HSE06 hybrid DFT run on monoclinic ordered Sn₀.₅Ge₀.₅OF₂ (space group P2₁/c) finished: calculated least direct gap = 4.03 eV, calculated band gap with spin-orbit coupling = 4.03 eV
r²SCANh run on wurtzite BAs finished: calculated least direct gap = 2.99 eV, calculated band gap with spin-orbit coupling = 1.73 eV, density = 5.24 g/cm³, energy above competing phases = 19 meV/atom; vs experiment: BAs (F-43m): smallest direct gap 4.12 eV (298 K, ellipsometry); BAs (cubic (zinc blende), F-43m): band gap 1.82 eV (single crystal, 300 K, UV-visible absorption); BAs (zincblende, F-43m): density 5.22 g/cm³ (300 K)